Computed values

With r2SCAN+U, we obtain for CsK$_2$NpO$_4$ (C2/m, monoclinic) a net magnetic moment of 0.25 μB per atom. Calculations on Mg2CrPd9 (P4/mmm) with r²SCAN yield a net magnetic moment of 0.00 μB per atom. Calculations on MnFeCo$_4$Ga$_2$ (R$\bar{3}$m, rhombohedral) with r²SCAN yield a net magnetic moment of 1.24 μB per atom. Calculations on AgPuO$_4$ (C2/m, monoclinic) with r2SCAN+U yield a net magnetic moment of 0.00 μB per atom. Calculations on K4Ti4OI12 (Cm) with r2SCAN+U+rVV10 yield a net magnetic moment of 0.00 μB per atom. Calculations on MnV4S8 (P63/mmc) with r²SCAN yield a net magnetic moment of 0.00 μB per atom. Calculations on KYb(CO$_3$)$_2$ (C2/c, monoclinic) with r²SCAN yield a net magnetic moment of 0.10 μB per atom. With r2SCAN+U, we obtain for Cs2PuO3 (Cmc21) a net magnetic moment of 0.00 μB per atom. Calculations on CoNi$_2$Pt$_4$Cu (P4mm, tetragonal) with r²SCAN yield a net magnetic moment of 0.66 μB per atom. Calculations on LuU$_2$N$_2$Se$_3$ (I4/mmm, tetragonal) with r²SCAN yield a net magnetic moment of 0.00 μB per atom. With r²SCAN, we obtain for NbCrFe (Amm2, orthorhombic) a net magnetic moment of 0.14 μB per atom. With r2SCAN+U, we obtain for FeVSbO6 (P42nm) a net magnetic moment of 0.00 μB per atom. With r2SCAN+U, we obtain for Ca$_2$MgCr$_2$O$_8$·2H$_2$O (P$\bar{1}$, triclinic) a net magnetic moment of 0.11 μB per atom. Calculations on Sc6Zn3Al (P21/m) with r²SCAN yield a net magnetic moment of 0.00 μB per atom. With r2SCAN+rVV10, we obtain for C$_{16}$H$_6$O$_{10}$V$_2$ (I4$_1$22, tetragonal) a net magnetic moment of 0.03 μB per atom. With r2SCAN+rVV10, we obtain for Y$_6$CrBi$_2$ (P$\bar{6}$2m, hexagonal) a net magnetic moment of 0.09 μB per atom. With r²SCAN, we obtain for Ti3Fe5 (P4/mmm) a net magnetic moment of 0.94 μB per atom. With r2SCAN+rVV10, we obtain for NaAuNpSe$_3$ (Cmcm, orthorhombic) a net magnetic moment of 0.50 μB per atom. With r2SCAN+rVV10, we obtain for KGdHgTe$_3$ (Cmcm, orthorhombic) a net magnetic moment of 0.00 μB per atom. With r2SCAN+U, we obtain for CsUI$_6$ (R$\bar{3}$, rhombohedral) a net magnetic moment of 0.00 μB per atom. Calculations on Fe$_2$NiSi (P4/mmm, tetragonal) with r²SCAN yield a net magnetic moment of 1.28 μB per atom. In experiments on Fe2NiSi (inverse Heusler, Hg2CuTi type, F-43m), the saturation moment per atom is 1.025 μB (SQUID magnetometry). With r2SCAN+U, we obtain for Ag$_2$FeGaO$_4$ (P$\bar{3}$m1, trigonal) a net magnetic moment of 0.00 μB per atom. Calculations on Ba$_3$PuZr$_2$O$_9$ (P$\bar{3}$m1, trigonal) with r²SCAN yield a net magnetic moment of 0.00 μB per atom. Calculations on BiPdCl6 (C2/m) with r2SCAN+rVV10 yield a net magnetic moment of 0.00 μB per atom. Calculations on Fe$_5$Ga$_2$Al (I4/mmm, tetragonal) with r²SCAN yield a net magnetic moment of 1.52 μB per atom. Calculations on Cs$_2$NaPuAt$_6$ (Fm$\bar{3}$m, cubic) with r2SCAN+rVV10 yield a net magnetic moment of 0.50 μB per atom. With r²SCAN, we obtain for K$_2$NiMnS$_4$ (Fddd, orthorhombic) a net magnetic moment of 0.00 μB per atom. Calculations on KCeSe$_2$ (R$\bar{3}$m, rhombohedral) with r2SCAN+rVV10 yield a net magnetic moment of 0.25 μB per atom. Experiment gives it a saturation moment per atom of 0.25 μB (in a saturating field, in the basal plane, 0.42 K, isothermal magnetization). With r²SCAN, we obtain for Mg$_3$Co$_2$Si (Fd$\bar{3}$m, cubic) a net magnetic moment of 0.00 μB per atom. With r²SCAN, we obtain for Ce$_2$Rh$_3$Ge$_5$ (Ibam, orthorhombic) a net magnetic moment of 0.02 μB per atom. With r²SCAN, we obtain for Sc$_3$PtN (Pm$\bar{3}$m, cubic) a net magnetic moment of 0.25 μB per atom. With r²SCAN, we obtain for CaAg(SeO$_3$)$_2$ (C2/c, monoclinic) a net magnetic moment of 0.00 μB per atom.